Simulation summary

| Formula | Space group | Case | Method | Average volume per atom [A^3/atom] | experimental value |
|---|---|---|---|---|---|
| VSi2 (vanadium disilicide) | No. 70 | -1.5% biaxial strain in the (100) plane | PBEsol | 12 | unstrained VSi2 (P6422): volume 12.82 Å³/atom (diffraction) |
| BeZnO2 | No. 122 | +1% biaxial strain in the (100) plane | PBEsol | 9 | - |
| HfZrSe2Te2 | No. 12 | -0.8% biaxial strain in the (100) plane | r²SCAN+D3(BJ) | 28 | - |
| MgCdHg4Te6 | No. 156 | - | SevenNet-0 (machine-learned potential) | 36 | - |